With HSE06 hybrid DFT, we obtain for RbYHgTe₃ (space group No. 63) a computed lowest direct bandgap of 1.68 eV.
Calculations on Sr₂BiScO₆ (space group No. 14) with DFT (PBE) yield a computed lowest direct bandgap of 2.01 eV.
With HSE06 hybrid DFT, we obtain for KNaTiF₆ (space group No. 129) a computed lowest direct bandgap of 7.07 eV.
With HSEsol, we obtain for NaBaAs (space group No. 194) a computed lowest direct bandgap of 1.30 eV, a density of 4.44 g/cc and an E_compound − E_competing phases of 56 meV/atom.
As measured, Na3PS4 (P-421c) has a band gap of 4.05 eV (powder, UV-vis diffuse reflectance). Calculations on alpha-Na₃PS₄ with HSE06 hybrid DFT yield a computed lowest direct bandgap of 3.33 eV.
Calculations on PbMnTeO₆ (space group No. 149) with HSE06 hybrid DFT yield a computed lowest direct bandgap of 2.96 eV.
Calculations on Ag2Cd(CN)4 (space group C2/m) with r2SCAN meta-GGA yield a computed lowest direct bandgap of 3.12 eV.
With HSE06 hybrid DFT, we obtain for NiF₃ (space group No. 148) a computed lowest direct bandgap of 2.22 eV.
With HSE06+D3, we obtain for ordered MgTe₀.₅Se₀.₅ (space group No. 122) a computed lowest direct bandgap of 3.45 eV and a density of 3.73 g/cc.
With r2SCAN+U, we obtain for ZnMn₄O₅ (space group No. 160) a computed lowest direct bandgap of 0.75 eV.
Calculations on Ge2W5As2Te10 (space group P3m1) with HSE06 hybrid DFT yield a computed lowest direct bandgap of 1.31 eV.
Calculations on WSe₆ICl₆ (space group No. 2) with r2SCAN+rVV10 yield a computed lowest direct bandgap of 0.40 eV.
With HSE06 hybrid DFT, we obtain for Tl₂Cu₂ZrTe₄ (space group No. 132) a computed lowest direct bandgap of 1.41 eV.
Calculations on CsCuBr₂ (space group No. 15) with HSE06 hybrid DFT yield a computed lowest direct bandgap of 3.68 eV.
With HSE06 hybrid DFT, we obtain for SrCuAlS₃ (space group No. 63) a computed lowest direct bandgap of 1.98 eV.
With DFT (PBE), we obtain for Na₃Gd₃Mg₂S₈ (space group No. 12) a computed lowest direct bandgap of 1.46 eV.
When FeF2 (P42/mnm) is measured, the density is 4.28 g/cm³ (rutile). Calculations on rutile FeF2 (space group P42/mnm) with HSE06 hybrid DFT yield a computed lowest direct bandgap of 3.81 eV and a density of 4.22 g/cc.
With HSE06 hybrid DFT, we obtain for LaTh₂PS₄ (space group No. 26) a computed lowest direct bandgap of 0.94 eV.
With HSE06 hybrid DFT, we obtain for CsIrO₄ (space group No. 62) a computed lowest direct bandgap of 1.91 eV.
With HSEsol, we obtain for BeGaBS₄ (space group No. 82) a computed lowest direct bandgap of 3.65 eV, a density of 3.13 g/cc and an E_compound − E_competing phases of -7 meV/atom.
Calculations on Ba₃CaRu₂O₉ (space group No. 194) with r2SCAN meta-GGA yield a computed lowest direct bandgap of 1.43 eV.
With HSEsol, we obtain for CuCdBS3 (space group C2) a computed lowest direct bandgap of 2.53 eV and a density of 4.59 g/cc.
With HSE06 hybrid DFT, we obtain for Li5CSe2 (space group Immm) a computed lowest direct bandgap of 3.94 eV.
With DFT (PBEsol), we obtain for K₂CN₂ (space group No. 12) a computed lowest direct bandgap of 3.39 eV.
With HSE06 hybrid DFT, we obtain for Hf₂TiO₆ (space group No. 29) a computed lowest direct bandgap of 4.44 eV, a computed E_gap with SO coupling of 4.44 eV, a density of 8.49 g/cc and an E_compound − E_competing phases of 31 meV/atom.
With HSE06 hybrid DFT, we obtain for Cs₂H₂S₃O₁₁ (space group No. 5) a computed lowest direct bandgap of 7.38 eV.
With HSE06 hybrid DFT, we obtain for Sr₃Al₂W₂O₁₂ (space group No. 115) a computed lowest direct bandgap of 4.01 eV.
With HSE06 hybrid DFT, we obtain for BiRhTe (space group No. 198) a computed lowest direct bandgap of 0.63 eV.
Calculations on LiCaN (space group No. 62) with HSE06 hybrid DFT yield a computed lowest direct bandgap of 2.44 eV.
Calculations on MgAlPSe (space group No. 31) with HSE06 hybrid DFT yield a computed lowest direct bandgap of 3.19 eV.
In the lab, CaSnO3 (perovskite type, Pnma) shows a density of 5.572 g/cm³ (X-ray cell volume). Calculations on CaSnO₃ (space group No. 148) with HSE06 hybrid DFT yield a computed lowest direct bandgap of 5.13 eV, a density of 5.15 g/cc and an E_compound − E_competing phases of -10 meV/atom.
With HSE06 hybrid DFT, we obtain for Tl₄ZrO₄ (space group No. 84) a computed lowest direct bandgap of 2.18 eV.